Simulation summary

| Crystal | Space group | Case | expt. | Functional | Remark | Result |
|---|---|---|---|---|---|---|
| N<sub>8</sub>Si<sub>3</sub>Zr<sub>3</sub> | R-3m | - | - | LDA | - | heat of formation -1.54 eV/atom |
| Al<sub>2</sub>CuMg | Cmcm | - | a = 4.012, b = 9.265, c = 7.124 Å (diffraction, on the paper's own axes) | r2SCAN | - | a 3.982 Å; unit-cell edge length b 9.238 Å; unit-cell parameter c 7.052 Å |
| CoCuNb<sub>2</sub>Sn<sub>2</sub> (11-20) surface | P3m1 | 6.5 Å thick | - | r2SCAN | doubtful: it includes the strain energy of another functional's geometry | surface energy per unit area 1.60 J/m² |
| Li<sub>2</sub>N<sub>2</sub>Sn (11-20) surface | P-3m1 | 9.8 Å thick | - | r2SCAN | - | surface energy per unit area 1.59 J/m² |
| AlClO | Pmmn | 2D form, layer number N = 1 | - | HSE06@PBE | - | calculated minimum vertical band gap 7.678 eV |
| BiBrI<sub>2</sub>Sb<sub>2</sub> | P2<sub>1</sub> | neutral I self-interstitial (I<sub>i</sub>), calculated in a cell of 36 atoms | - | PBE+D3(BJ) | - | largest host-atom relaxation distance 2.447 Å |
| Al<sub>3</sub>Zn<sub>2</sub> (0 0 1) surface | C2/m | 11.9 Å thick | - | PBEsol | - | workfunction 4.26 eV |
| HfSTe | - | V substituting for Hf in a sheet, under +2% of biaxial strain in its plane, 8.33% V | - | HSEsol | doubtful: the k-mesh, or the interpolation on it, may be too coarse | VBM depth below vacuum 5.35 eV |
| spinel CdLu<sub>2</sub>S<sub>4</sub> | - | neutral vacant Lu site (VLu), calculated in a cell of 28 atoms | - | r2SCAN | doubtful: the moment doesn't fit the electron count, so bands are partly filled on this k-mesh | total spin moment per cell 2.65 μ_B; largest single-site spin moment (m<sub>max</sub>) 0.330 μ_B |
| β-BiI | - | - | formation enthalpy -13.33 kcal/mol, or -0.289 eV/atom (298 K) | MACE-MPA-0+D3(BJ) (machine-learned potential) | - | heat of formation -0.54 eV/atom |
| GaInPSb | R3m | - | - | revPBE | - | mean density of states in a window of roughly ±0.4 eV centred on E<sub>F</sub> 0.138 states/eV per atom |
| MgSb<sub>2</sub>Si (0 1 0) surface | Pna2<sub>1</sub> | 9.0 Å thick | - | HSE06@PBE | - | calculated minimum vertical band gap 1.489 eV |